Crystal  Symmetry  Case  lab value  Theory  Remark  Result
half-Heusler TiNiGe  F-43m  at 3 GPa  -  PET-OMat-S (machine-learned potential)  -  mean lattice thermal conductivity at 300 K 21.36 W/(m K); mean lattice thermal conductivity at 300 K with a single isotope of each element 23.53 W/(m K)
zinc blende BeSe  F-43m  at 3 GPa  -  PET-OMat-S (machine-learned potential)  -  mean lattice thermal conductivity at 300 K 122.2 W/(m K); mean lattice thermal conductivity at 300 K with a single isotope of each element 310.6 W/(m K)
zinc blende AlAs  F-43m  -  thermal conductivity = 0.91 W/(cm K) (zincblende, 300 K)  PBEsol  -  mean lattice thermal conductivity at 300 K 73.38 W/(m K); mean lattice thermal conductivity at 300 K with a single isotope of each element 73.38 W/(m K)
Mg3ZnO4  Pm-3m  -  -  PET-MAD-S 1.6+D3(BJ) (machine-learned potential)  -  mean lattice thermal conductivity at 300 K 23.46 W/(m K); mean lattice thermal conductivity at 300 K with a single isotope of each element 24.64 W/(m K)
K2PdC2  P-3m1  +1.5% uniaxial strain along [0001]  -  PET-OMAD-S (machine-learned potential)  -  mean lattice thermal conductivity at 300 K 5.795 W/(m K); lattice thermal conductivity across the c axis at 300 K 1.860 W/(m K); lattice thermal conductivity along the c axis at 300 K 13.67 W/(m K); mean lattice thermal conductivity at 300 K with a single isotope of each element 5.968 W/(m K)
rock salt CaSe  -  +2% biaxial strain in the (001) plane  -  PET-OMat-S (machine-learned potential)  -  mean lattice thermal conductivity at 300 K 9.502 W/(m K); lattice thermal conductivity across the c axis at 300 K 8.532 W/(m K); lattice thermal conductivity along the c axis at 300 K 11.44 W/(m K); mean lattice thermal conductivity at 300 K with a single isotope of each element 10.16 W/(m K)
B3 AlP  -  -  thermal conductivity = 92 W/(m K) (sphalerite, 300 K)  PET-OMat-S+D3(BJ) (machine-learned potential)  -  mean lattice thermal conductivity at 300 K 95.71 W/(m K); mean lattice thermal conductivity at 300 K with a single isotope of each element 95.71 W/(m K)
LiF  Fm-3m  +1% biaxial strain in the (111) plane  LiF (Fm-3m): thermal conductivity = 11.7 W/(m K) (single crystal, 307 K, vacuum grown); unstrained LiF (Fm-3m): thermal conductivity = 11.3 W/(m K) (300 K)  PBEsol  -  mean lattice thermal conductivity at 300 K 12.11 W/(m K); lattice thermal conductivity across the c axis at 300 K 12.02 W/(m K); lattice thermal conductivity along the c axis at 300 K 12.29 W/(m K); mean lattice thermal conductivity at 300 K with a single isotope of each element 12.18 W/(m K)
InAlN2  P3m1  -  -  PET-OMAD-S (machine-learned potential)  -  mean lattice thermal conductivity at 300 K 78.36 W/(m K); lattice thermal conductivity across the c axis at 300 K 87.02 W/(m K); lattice thermal conductivity along the c axis at 300 K 61.03 W/(m K); mean lattice thermal conductivity at 300 K with a single isotope of each element 79.26 W/(m K)
AlB2N2P  I-4m2  -  -  PET-MAD-S 1.6 (machine-learned potential)  doubtful  mean lattice thermal conductivity at 300 K 46.57 W/(m K); lattice thermal conductivity across the c axis at 300 K 53.13 W/(m K); lattice thermal conductivity along the c axis at 300 K 33.45 W/(m K); mean lattice thermal conductivity at 300 K with a single isotope of each element 47.82 W/(m K)
delafossite CuAlO2  R-3m  -  thermal conductivity = 3.5 W/(m K) (delafossite, 298 K, bulk material), thermal conductivity = 3.5 W/(m K) (delafossite, 298 K)  PET-OMat-S (machine-learned potential)  -  mean lattice thermal conductivity at 300 K 47.79 W/(m K); lattice thermal conductivity across the c axis at 300 K 41.15 W/(m K); lattice thermal conductivity along the c axis at 300 K 61.09 W/(m K); mean lattice thermal conductivity at 300 K with a single isotope of each element 48.41 W/(m K)
zinc blende BP  -  at 3 GPa  BP (F-43m) at ambient pressure: thermal conductivity = 350 W/(m K) (300 K)  PBEsol  -  mean lattice thermal conductivity at 300 K 558.5 W/(m K); mean lattice thermal conductivity at 300 K with a single isotope of each element 630.7 W/(m K)
CdAs2  I4122  at 1 GPa  -  PET-MAD-S 1.6 (machine-learned potential)  -  mean lattice thermal conductivity at 300 K 3.176 W/(m K); lattice thermal conductivity across the c axis at 300 K 2.497 W/(m K); lattice thermal conductivity along the c axis at 300 K 4.534 W/(m K); mean lattice thermal conductivity at 300 K with a single isotope of each element 3.196 W/(m K)
beta-cristobalite SiO2  I-42d  +1% uniaxial strain along [001]  unstrained SiO2 (amorphous, vitreous silica): thermal conductivity = 1.4 W/(m K) (298 K); unstrained SiO2 (low quartz, P3121): thermal conductivity = 6 W/(m K) (single crystal, in the basal plane, 298 K); unstrained SiO2 (quartz, P3121): thermal conductivity = 11.1 W/(m K) (single crystal, along c, 311 K, natural mineral)  PBEsol  doubtful  mean lattice thermal conductivity at 300 K 9.170 W/(m K); lattice thermal conductivity across the c axis at 300 K 9.289 W/(m K); lattice thermal conductivity along the c axis at 300 K 8.932 W/(m K); mean lattice thermal conductivity at 300 K with a single isotope of each element 9.183 W/(m K)
antifluorite Be2C  -  at 20 GPa  Be2C (cubic, Fm-3m) at ambient pressure: thermal conductivity = 21 W/(m K) (293 K)  PET-OMAD-S (machine-learned potential)  -  mean lattice thermal conductivity at 300 K 166.9 W/(m K); mean lattice thermal conductivity at 300 K with a single isotope of each element 169.9 W/(m K)
Al2PSb  P3m1  at 1 GPa  -  PET-MAD-S 1.6 (machine-learned potential)  -  mean lattice thermal conductivity at 300 K 31.49 W/(m K); lattice thermal conductivity across the c axis at 300 K 34.69 W/(m K); lattice thermal conductivity along the c axis at 300 K 25.09 W/(m K); mean lattice thermal conductivity at 300 K with a single isotope of each element 32.04 W/(m K)